Computed values

crystal & space group & system & method & remark & calculated bandgap energy [eV] & expt. \\
\hline
CuGaSSe & No. 24 & - & PW91 & - & 0.4 & CuGaSSe (I-42d): band gap 2.08 eV (experimental value quoted from Samanta) \\
2H-SZn & - & - & GW (G0W0 from PBE) & - & 3.4 & band gap 3.91 eV (2H, 2 K, gap at Gamma) \\
Ge5SiN8 & Pm & -0.5% uniaxial strain along [010] & HSE06@PBE & - & 4.0 & - \\
Ge$_{2}$N$_{4}$Si & No. 11 & - & HSE06@PBE & - & 4.2 & - \\
O$_{4}$SiTi & No. 166 & external pressure of 2 GPa & PBE & - & 3.3 & - \\
Ga2In3P3As2 & Imm2 & - & HSE06@PBE & - & 0.8 & - \\
ZnSiN2 & R3m & -3% biaxial strain in the (0001) plane & HSE06@PBE & - & 2.2 & - \\
GeMgN$_{2}$ & No. 156 & -0.75% biaxial strain parallel to (0001) & PBE0 & - & 2.2 & GeMgN2 (Pna21): band gap 4.28 eV (film, optical transmittance) \\
HfSe$_{6}$SnZr & No. 156 & -1% biaxial strain parallel to (0001) & PBE+D3(BJ) & doubtful: the gap is so narrow that the bands may be crossed or inverted & 0.1 & - \\
6H-F$_{3}$MgRb & - & +1.2% biaxial strain parallel to (0001) & PBEsol & - & 6.7 & - \\
O$_{8}$Si$_{3}$Sn & No. 143 & ε$_{biax}$ = +3% in the (0001) plane, all other strains zero & HSE06@PBE & - & 5.2 & - \\
Al5BP6 & P3m1 & - & PBEsol & - & 0.8 & - \\
S$_{3}$SeW$_{2}$ & No. 156 & -1.2% biaxial strain parallel to (0001) & GW (G0W0 from PBE) & - & 1.3 & - \\
HfTiVN3 & P3m1 & +0.8% biaxial strain in the (10-10) plane & MS2 & - & 0.0 & - \\
As$_{2}$Sn$_{2}$Sr & No. 166 & +0.8% biaxial strain parallel to (0001) & HSE06+D3(BJ) & doubtful: the step to a band edge, which was taken from another method's bands, may not hold here & 0.0 & - \\
AlB3N4 & P-6m2 & - & PBE0 & - & 4.5 & - \\